Computed values

When an Y8Ca3N9H2(001) slab (#12) is calculated with r2SCAN+rVV10, the electron work function is 2.5 eV.
When the (111) surface of LuGa3 (Pm-3m) is calculated with PBE, the electron work function is 4.1 eV.
We ran r2SCAN+rVV10 on the (010) surface of La5P4Se (Immm) and found that its electron work function is 3.0 eV.
When a thorium sesquisulfide(100) slab (#62) is calculated with PBE, the electron work function is 3.4 eV.
We ran r2SCAN+rVV10 on a Ga4In3Pt3(110) slab (#229) and found that its electron work function is 4.2 eV.
We ran r2SCAN on a PtIrGe(010) slab (#62) and found that its electron work function is 5.0 eV.
We ran r2SCAN on the (001) surface of BaPaOsIr (Pmmn) and found that its electron work function is 1.9 eV.
When an AgS2(101) slab (#58) is calculated with r2SCAN, the electron work function is 5.3 eV.
We ran r2SCAN+rVV10 on a Mo2SrN3(0001) slab (#187) and found that its electron work function is 3.4 eV.
When the (001) surface of ReOs (Pmma) is calculated with r2SCAN, the electron work function is 4.9 eV.
We ran PBE on an In3Y2Ba(001) slab (#123) and found that its electron work function is 1.9 eV.
We ran r2SCAN on a Ni2NaSi2(001) slab (#139) (nonmagnetic calculation) and found that its electron work function is 2.4 eV.
When the (110) surface of SrCaPt (F-43m) is calculated with PBE, the electron work function is 2.7 eV.
When an Ir2BaGe2(001) slab (#139) is calculated with r2SCAN, the electron work function is 1.4 eV.
We ran r2SCAN on a hexagonal ditantalum nitride(0001) slab (#162) and found that its electron work function is 4.8 eV.
When the (110) surface of PtCd (P4/mmm) is calculated with PBE, the electron work function is 4.4 eV.
When the (011) surface of AuGa (Pnma) is calculated with r2SCAN, the electron work function is 4.4 eV.
When an InPtPd(001) slab (#12) is calculated with r2SCAN, the electron work function is 4.4 eV.
When a PtRhGe(103) slab (#62) is calculated with r2SCAN, the electron work function is 4.9 eV.
We ran PBE on a PtTi(010) slab (#63) and found that its electron work function is 4.6 eV.
When a RuNbB(001) slab (#51) is calculated with r2SCAN, the electron work function is 4.8 eV.
We ran PBE on the (001) surface of TaMoN (P4/nmm) and found that its electron work function is 2.7 eV.
When an Al4Sr(110) slab (#139) is calculated with r2SCAN+rVV10, the electron work function is 3.8 eV. Experimentally, Al4Sr (body-centred tetragonal, I4/mmm) has a work function of 3.05 eV (film, (001) face, UPS secondary electron cutoff).
We ran r2SCAN on a BiPdAc(10-12) slab (#194) and found that its electron work function is 3.1 eV.